Calculated properties

We ran HSE06 on trigonal ordered In0.5Ga0.5As (space group P3m1) ((11-20) biaxial strain, ε = -0.75%) (remark: doubtful: the step to a band edge, which was taken from another method's bands, may not hold here) and found that its calculated band gap is 0.39 eV. Measurements on In0.5Ga0.5As (alloy, F-43m) find a band gap of 0.72 eV (polycrystal, 300 K, direct, n = 5e16 to 2.5e18 cm-3, photoconductivity).

We ran PBEsol on orthorhombic RuCuAl (space group Imma) and found that its density of states within about 0.2 eV of the Fermi level is 0.667 states/eV per atom.

When hexagonal WNbAlN3 (space group P-62c) is calculated with vdW-DF-cx (remark: doubtful: it includes the strain energy of another functional's geometry), the energy relative to the P-6 order is 3.104 meV/atom.

When orthorhombic ordered Sn1.5Si1.5Ge2C (space group Pmm2) ((100) biaxial strain, ε = +2%) is calculated with PBE, the density of states within about 0.4 eV of the Fermi level is 0.180 states/eV per atom.

We ran PBE on LaGaPb (space group P63/mmc) and found that its density of states within about 0.2 eV of the Fermi level is 0.354 states/eV per atom.

We ran r2SCAN on NbMo5N6 (space group C2/m) (-3% uniaxial strain along [001]) and found that its density of states within about 0.4 eV of the Fermi level is 0.422 states/eV per atom, its energy relative to the unstrained cell is 19.75 meV/atom and its uniaxial stress, positive in tension is -20.93 GPa.

When monoclinic MgSnCd2Se4 (space group C2/m) (under 12 GPa pressure) is calculated with PBEsol, the volume is 20.2 Å³ per atom.

We ran PW91 on cubic lead(II) telluride (space group Pm-3m) and found that its volume is 31.6 Å³ per atom. When PbTe (Fm-3m) is measured, the volume is 33.90 Å³/atom (diffraction).

We ran optB88-vdW on monoclinic GeSi2N4 (space group P21/m) and found that its volume is 11.3 Å³ per atom.

We ran PBEsol on tetragonal CrOsHgZn (space group P4mm) (under 8 GPa pressure) and found that its net magnetic moment is 0.76 μB per atom.

We ran r2SCAN+D3(BJ) on PbCl2-type barium iodide and found that its volume is 42.1 Å³ per atom. In the lab, BaI2 (Pnma) shows a volume of 42.18 Å³/atom (diffraction).

When monoclinic Ti5WC3 (space group Cm) is calculated with PBEsol, the lattice constant a is 15.71 Å, the lattice constant b is 3.056 Å, the lattice constant c is 4.977 Å, the density is 6.701 g/cm³, the mean distance to the nearest neighbour is 2.076 Å and the β of the conventional cell is 107.7 °.